Computed values

formula & space group & functional & result & observed \\
\hline
MnBO3 & P-1 & r2SCAN+U & V/N 9.1 Å³/atom & - \\
HgUCl5 & Imma & r2SCAN+rVV10 & distance between the nearest uranium and chlorine atoms 2.47 angstrom; distance between the nearest mercury and chlorine atoms 3.51 angstrom & - \\
Y4PdSi3 & Pmm2 & r2SCAN meta-GGA & heat of formation -0.88 eV per atom & - \\
HgSe & Pm-3n & r2SCAN+rVV10 & interband ε2 at 0.5 eV 4.4; interband ε2 at 0.75 eV 4.1; interband ε2 at 1 eV 3.9; interband ε2 at 1.25 eV 3.9; interband ε2 at 1.5 eV 4.1; interband ε2 at 2 eV 5.8 & - \\
WNi9In2 & P4/mmm & r2SCAN meta-GGA & unscreened Drude ħω_p 2.20 eV; lowest principal unscreened plasma frequency 1.53 eV; lowest-energy plasmon 14.32 eV; negative of the ratio of the real to the imaginary part of the permittivity at 633 nm 0.32; fraction of incident sunlight absorbed by an opaque specimen 35 %; daylight transmittance of a 10 nm film 18 % & - \\
MnGa2O4 & C2/m & r2SCAN+U & largest local spin moment inside an integration sphere 4.24 μB & MnGa2O4 (cubic, Fd-3m): ordered moment 3.6 μB (for Mn, 4.2 K) \\
ZrPt5P & P4/mmm & r2SCAN meta-GGA & ρλ product along the least favorable axis 34.3 ×10⁻¹⁶ Ω m² & - \\
La3MgFe8 & R3m & r2SCAN meta-GGA & number of electrons in occupied 5d states per La atom 2.9; centroid of the occupied La 5d PDOS (EF = 0) -2.35 eV; number of electrons in occupied 4f states per La atom 0.2; centroid of the occupied La 4f PDOS (EF = 0) -1.48 eV; number of electrons in occupied 3d states per Fe atom 6.7; centroid of the occupied Fe 3d PDOS (EF = 0) -2.48 eV & - \\
chalcopyrite MgSiN2 & I-42d & GW (G0W0@r2SCAN) & calculated minimum direct band gap 5.75 eV; Z(VBM) 0.79; quasiparticle renormalization factor Z at the CBM 0.85 & MgSiN2 (Pna21): smallest direct gap 6.35 eV (film, optical transmittance) \\
Bi3CrSe6 & P21/m & r2SCAN+rVV10 & elastic constant C46 -9.7 GPa & - \\
Ag4AuSn & Amm2 & r2SCAN meta-GGA & modulus of rigidity (G) 22.0 GPa; E 61.3 GPa; Poisson's ratio (μ) 0.39; D_calc 11.2 g cm⁻³; B 95.0 GPa; universal elastic anisotropy index 0.63 & - \\
ScZr2P & Cmcm & r2SCAN meta-GGA & K0 103 GPa & - \\